DFT results

DFT-PBEsol gives cubic Hf3NbO8 [#221] (biaxial ε∥ = -1.5%, (001) plane) a mean atomic volume of 10.2 Å³ per atom.

DFT-r2SCAN predicts that orthorhombic Au3Ba2LaO7 [#47] has a mean atomic volume of 16.4 Å³ per atom.

MACE-MPA-0 (machine-learned potential) gives rhombohedral HgPbSTe [#160] (remark: doubtful: it relaxed to a cell whose proportions differ from the given one's by over 8%) a mean atomic volume of 35.8 Å³ per atom.

PET-OMAD-S (machine-learned potential) predicts that monoclinic GaInO3 [#8] (biaxial ε∥ = -1.5%, (100) plane) has a mean atomic volume of 11.9 Å³ per atom. Experiment gives unstrained GaInO3 (P63/mmc) a volume of 11.42 Å³/atom (diffraction).

SevenNet-0 (machine-learned potential) predicts that orthorhombic NbO6Pb2Sb [#38] (biaxial ε∥ = +0.8%, (001) plane) has a mean atomic volume of 17.0 Å³ per atom.

GFN1-xTB (tight binding) gives orthorhombic AlB3P4 [#25] a mean atomic volume of 18.8 Å³ per atom.

DFT-r2SCAN predicts that O'3-NaNiO2 [C2/m] has a mean atomic volume of 9.7 Å³ per atom. Measurements on NaNiO2 (C2/m) find a volume of 9.98 Å³/atom (diffraction).

SevenNet-l3i5 (machine-learned potential) gives SrCaNb2O6 [Imm2] a mean atomic volume of 13.2 Å³ per atom.